We ran PBEsol on HfRh3 (space group Pm-3m) (at 10 GPa) and found that its volume is 14.2 Å³ per atom. When HfRh3 (Pm-3m) at ambient pressure is measured, the volume is 14.96 Å³/atom (diffraction).
We ran PBE on Pb3Tl (space group Fm-3m) and found that its volume is 32.0 Å³ per atom.